We ran DFT-PBEsol on the (10$\bar{1}$0) surface plane of 2H-SiC (5.3 Å film, hydrogen-capped) and found that its ionisation energy is 5.1 eV.
We ran TPSS on the (0 0 1) surface plane of α-cristobalite SiO$_2$ (space group No. 92) (5.3 Å film) and found that its ionisation energy is 8.0 eV. In the lab, SiO2 (amorphous) shows an ionisation energy of 9.4 eV.
When a sheet of MgPb$_3$O$_4$ (space group No. 107) (1 layer) is calculated with rev-vdW-DF2 (remark: doubtful), the ionisation energy is 4.7 eV.
When the (1 0 0) surface plane of BiSbSe$_3$ (space group No. 62) (17.4 Å film) is calculated with PBEsol+D3(BJ), the ionisation energy is 5.2 eV.
We ran rVV10 on a sheet of W$_2$MoS$_6$ (space group No. 8) (1 layer) and found that its ionisation energy is 5.9 eV.
When the (11$\bar{2}$0) surface plane of Y$_2$OTe$_2$ (space group No. 187) (6.0 Å film) is calculated with HSE06@PBE, the ionisation energy is 4.7 eV.
We ran DFT-r2SCAN on the (1 0 0) surface plane of lautite (CuAsS) (11.2 Å film) and found that its ionisation energy is 4.4 eV.
When the (0 0 1) surface plane of La$_2$SO$_6$ (space group No. 15) (7.9 Å film) is calculated with DFT-PBEsol, the ionisation energy is 5.0 eV.
When the (0 1 0) surface plane of CaF$_2$ (space group No. 62) (5.3 Å film) is calculated with DFT-r2SCAN, the ionisation energy is 8.7 eV. Experiment gives CaF2 (Fm-3m) an ionisation energy of 11.96 eV (printed as work function, Fermi energy plus half the gap).
When the (0 0 1) surface plane of ordered Mg$_{0.5}$Zn$_{0.5}$O (space group No. 141) (8.5 Å film) is calculated with PBE0@PBE, the ionisation energy is 6.3 eV.
We ran DFT-r2SCAN on the (11$\bar{2}$0) surface plane of wurtzite HgSe (6.6 Å film) and found that its ionisation energy is 5.8 eV. When HgSe (F-43m) is measured, the ionisation energy is 5.8 eV (photoelectric threshold).
When the (11$\bar{2}$0) surface plane of Cd$_2$HgS$_2$Te (space group No. 156) (6.4 Å film) is calculated with PW91, the ionisation energy is 5.6 eV.
We ran HSE06@PBE on the (0 0 1) surface plane of SnS$_2$ (space group No. 227) (5.2 Å film) and found that its ionisation energy is 6.6 eV. When SnS2 (2H polytype, hexagonal layered, P-3m1) is measured, the ionisation energy is 6.44 eV (single crystal, (001) face, 300 K, XPS valence band and secondary electron cut-off).
When the (0 1 0) surface plane of InGa$_3$P$_2$As$_2$ (space group No. 8) (10.0 Å film) is calculated with DFT-PBEsol, the ionisation energy is 5.1 eV.
When the (11-20) surface of InGaZnO4 (space group R3m) (6.6 Å film) is calculated with DFT-PBEsol, the ionisation energy is 6.4 eV.
When the (0 1 0) surface plane of ordered Ga$_{0.75}$Al$_{0.25}$N (space group No. 8) (6.3 Å film) is calculated with HSE06@PBE, the ionisation energy is 6.7 eV.